mBJ gives NiO (nickel(II) oxide) (R-3m) a maximum local spin moment of 1.716 μ_B. In experiments on NiO (R-3m), the ordered moment is 2 μB (rhombohedral, for Ni, neutron diffraction).
HSE06 gives the hexagonal manganese telluride(11-20) surface (8.4 Å film) (remark: not the ground state) a maximum local spin moment of 4.486 μ_B.
PBE predicts that CrF3 (chromium(III) fluoride) (R-3c) has a maximum local spin moment of 2.406 μ_B. Experiment gives it an ordered moment of 3 μB (rhombohedral VF3 type, for Cr, neutron diffraction).
r2SCAN predicts that VRbF3 (Pm-3m) has a maximum local spin moment of 2.674 μ_B.
PBEsol predicts that Ti3VO8 (Cm) has a maximum local spin moment of 0.656 μ_B.
r2SCAN+D3(BJ) gives the Zn2CuAs2O8(001) surface (P-1) (12.6 Å film) a maximum local spin moment of 0.682 μ_B.
r2SCAN+rVV10 predicts that Mn3Cd2Te5 (Cm) (remark: not the ground state) has a maximum local spin moment of 4.448 μ_B.
PBEsol gives YCeAg2Se4 (C2/m) a maximum local spin moment of 0.938 μ_B.
PBEsol gives a Cd dopant on an Al site in a sheet of MgAl2H8 (magnesium aluminum hydride) (1 in 8) a maximum local spin moment of 0.200 μ_B.
LDA+U predicts that Cr4AlCuS8 (F-43m) has a maximum local spin moment of 3.104 μ_B. Measurements on it find an ordered moment of 2.2 μB (for Cr, 2 K, powder neutron diffraction).
PBE gives CoBa2O4 (Pnma) (remark: not the ground state) a maximum local spin moment of 2.965 μ_B. As measured, CoBa2O4 (P21/c) has an ordered moment of 2.69 μB (for Co, at 5 K, by neutron diffraction, on a single crystal).
PBE+D3(BJ) predicts that ReMoHfWSe8 (Pmm2) (remark: doubtful) has a maximum local spin moment of 0.157 μ_B.
PBE+D3(BJ) gives a neutral Mg vacancy in h-MgO (P63/mmc) (32-atom cell) a maximum local spin moment of 0.410 μ_B.
mBJ predicts that a F dopant on an O site (site 5 of 5) in Al2GeSiO7 (Cm) (14.3% F) (remark: doubtful: differences from other cells or methods may come from unequal k-meshes, smearings or other settings) has a maximum local spin moment of 0.496 μ_B.
r2SCAN predicts that GdScO3 (Pnma) has a maximum local spin moment of 6.843 μ_B.
HSE03 predicts that a neutral missing Hf atom in a sheet of ordered Hf0.5Zr0.5Se2 (24-atom cell) has a maximum local spin moment of 0.000 μ_B.
r2SCAN gives a neutral missing C atom in 3C-germanium carbide (32-atom cell) a maximum local spin moment of 0.186 μ_B.
PBEsol predicts that the MnCdSe2(11-20) surface (R3m) (4.3 Å film) has a maximum local spin moment of 4.251 μ_B.
r2SCAN+rVV10 predicts that MnLi2N2 (P-3m1) has a maximum local spin moment of 2.670 μ_B.
PBEsol gives the wolframite nickel tungstate(001) surface (7.3 Å film) (remark: not the ground state) a maximum local spin moment of 1.473 μ_B.
LDA predicts that B2 CoFe has a maximum local spin moment of 2.889 μ_B. Experimentally, it has an ordered moment of 2.9 μB (for Fe).
PBEsol+U predicts that NbFePb2O6 (Pmm2) (remark: not the ground state) has a maximum local spin moment of 4.285 μ_B. In experiments on PbFe0.5Nb0.5O3 (alloy, rhombohedral perovskite, R3), the ordered moment is 2.55 μB (polycrystal, for Fe, 4.2 K, neutron diffraction).
PBE gives the VTiO4(010) surface (Pc) (9.1 Å film) a maximum local spin moment of 1.391 μ_B.
rev-vdW-DF2 predicts that Ag2Cr3Se5STe (P31m) has a maximum local spin moment of 0.630 μ_B.
PBEsol predicts that LiMnPO4 (lithium manganese phosphate) (I-4) has a maximum local spin moment of 3.954 μ_B. As measured, LiMnPO4 (olivine, Pnma) has an ordered moment of 5.2 μB (for Mn, neutron diffraction).
PBEsol predicts that Cd substituting for Ga in InGaZnO4 (R3m) (1 in 4) has a maximum local spin moment of 0.191 μ_B.
r2SCAN predicts that the GaV4S8(001) surface (F-43m) (4.9 Å film) has a maximum local spin moment of 1.306 μ_B.
PBE+D3(BJ) predicts that a Mn dopant on a Bi site (site 3 of 3) in Bi3SbSe2Te4 (Cm) (1 in 9) has a maximum local spin moment of 3.797 μ_B.
HSEsol predicts that a two-dimensional crystal of PtMnS4 has a maximum local spin moment of 3.459 μ_B.
HSE06+D3(BJ) gives the NbVO4(100) surface (Imm2) (3.9 Å film) a maximum local spin moment of 1.317 μ_B.
PBE gives NbHf2RuO8 (Cmm2) a maximum local spin moment of 0.791 μ_B.
PBEsol gives Pd substituting for Co (site 3 of 4) in Fe3Co4 (I4mm) (25% Pd) a maximum local spin moment of 2.710 μ_B.